Calculations on BeCd3Te4 (P-43m) with PBEsol yield a formation energy of -0.35 eV per atom. Calculations on V3Mo5 (P4/mmm) with SevenNet-0 (machine-learned potential) yield an isotropic shear modulus μ (Hill approximation) of 14.59 GPa, a Young's modulus E in the Hill approximation of 42.88 GPa, a c11 of 313.8 GPa, a c12 of 197.0 GPa, a c13 of 200.0 GPa and a c33 of 310.8 GPa. Calculations on iron monosilicide (Pm-3m) (at 12 GPa) with PET-OMAD-S (machine-learned potential) yield a cell volume per atom of 9.8 Å³ per atom. Calculations on TaNb3Se2 (P4mm) with LDA yield a DOS near EF (about ±0.4 eV) of 0.605 states/eV per atom. Calculations on Mg3IrNi2In3 (P-62m) with PBEsol yield a lowest zone-center optical phonon frequency (negative if imaginary) of 75.13 1/cm. With HSE06, we obtain for InAl2GaAs2Sb2 (Pm) a theoretical VBM–CBM gap of 0.73 eV. With MS-PBEl, we obtain for MoPt3 (P4/mmm) a formation energy of -0.30 eV per atom. With HSE06, we obtain for K2H2Se (C2/c) (on the lattice of K2H2Te) (remark: without LO-TO splitting) a top zone-centre optical mode of 4299 1/cm. Calculations on Ti10CdIn (C2/m) (-3% uniaxial strain along [100]) with PBEsol yield a lowest zone-center optical phonon frequency (negative if imaginary) of 70.80 1/cm. With HSE06, we obtain for AlSnTe3 (P-31m) (+2% biaxial strain in the (0001) plane) a theoretical smallest direct gap of 1.200 eV. Calculations on In2Al3GaAs4P2 (Cm) with PBEsol yield a formation energy of -0.33 eV per atom. With PBEsol, we obtain for In2GaSb3 (P3m1) a bulk modulus B0 of 45 GPa. With PBEsol+DMFT, we obtain for TiPtAl (P63/mmc) a maximum long-time d-shell magnetic moment in the paramagnetic phase of 0.255 μ_B, a largest instantaneous d-shell magnetic moment of 1.621 μ_B and a quasiparticle mass enhancement factor m*/mb of 1.207. Calculations on BaLa (P-3m1) (on the lattice of BaSr) with HSE06 yield a theoretical VBM–CBM gap of 0.00 eV. With r2SCAN+D3(BJ), we obtain for Ag2ThBr6 (P-31m) a cell volume per atom of 30.6 Å³ per atom. Calculations on TaZr2Mo5 (I4/mmm) with PBEsol yield a formation energy of -0.04 eV per atom. With AM05, we obtain for W7Ag (C2/m) (remark: doubtful: it includes the strain energy of another functional's geometry) a formation energy of 0.31 eV per atom. Calculations on InGa2Al2As5 (I-4m2) with PBEsol yield a hole eff. mass (directional harmonic avg.) of 0.117 m0, an isotropic shear modulus μ (Hill approximation) of 37.43 GPa, a Young's modulus E in the Hill approximation of 94.74 GPa, a c11 of 124.7 GPa and a c12 of 26.78 GPa. Calculations on ordered Sn0.5Si2.5N4 (Pm) with LDA yield a formation energy of -1.13 eV per atom. Calculations on PZT 50/50 (Cm) (-4.5% biaxial strain in the (010) plane, other dimensions held) with HSE06+BSE yield an index of refraction at 589 nm (excitons included) of 2.680. In experiments on PbZr0.5Ti0.5O3 (alloy, P4mm), the refractive index is 2.54 (film, ellipsometry at 633 nm). Calculations on KLi6PO6 (R-3m) with PET-OMAD-S (machine-learned potential) yield a c44 of 70.10 GPa, a VRH Poisson's ratio of 0.234, a polycrystalline longitudinal sound velocity of 8.144 km/s, a shear sound speed (polycrystalline) of 4.802 km/s and a Debye temperature derived from elastic moduli of 772.2 K. Calculations on CsAgPtF6 (P312) with PBEsol yield a formation energy of -1.69 eV per atom. With SCAN, we obtain for Pd2Ga3 (P-3m1) (on the lattice of Pd2Al3) a DOS near EF (about ±0.2 eV) of 0.229 states/eV per atom. With PBEsol, we obtain for Sr2Ag3In (Cm) (at 2 GPa) a lowest zone-center optical phonon frequency (negative if imaginary) of 63.94 1/cm.